## GeTiO3 (space group Amm2)
MS2 results
computed smallest valence-to-conduction band gap at the same k-point: 2.422 eV

## V3Hf4Ga (space group Pmmm)
MACE-MPA-0 (machine-learned potential) results
Voigt–Reuss–Hill shear modulus: 44.29 GPa
Young's modulus E in the Hill approximation: 116.4 GPa
Poisson's ratio (Voigt–Reuss–Hill average): 0.314
longitudinal sound speed in the polycrystalline material: 3.889 km/s
polycrystalline transverse sound velocity: 2.025 km/s
Debye temperature from elastic wave velocities: 257.4 K

## orthorhombic silver zinc gallium oxide (AgZn2GaO4) (space group Aem2)
r2SCAN results
average electron effective mass: 0.20 m_e

## monoclinic potassium lanthanum yttrium oxide (K2LaYO4) (space group P2/m)
HSE06 results
onset of the high-absorption region (α ≥ 10/μm): 5.833 eV
optical reflectance for 589 nm light: 8.315 %
refractive index at 589 nm: 1.810
k (589 nm): 0.000
refractive index at 193 nm: 2.251
k (193 nm): 0.356

## Sr3ZnO4 (space group Amm2)
PBEsol results
remark: doubtful: two programs disagree under PBEsol
formation energy per atom: -2.29 eV per atom

## Na2Hg2CaBi2 (space group R-3m), -2% biaxial strain in the (0001) plane
r2SCAN results
strain perpendicular to the (0001) plane: 1.974 %

## α-PbO2-type tin(IV) oxide, +1.2% uniaxial strain along [001]
HSEsol results
computed electronic band gap: 2.99 eV
expt.: SnO2 (Pbcn): band gap 3.74 eV (film, optical transmission)

## tetragonal Pb4SnS3Se2 (space group I4/mmm), +1.2% biaxial strain in the (110) plane
r2SCAN results
strain perpendicular to the (110) plane: -0.264 %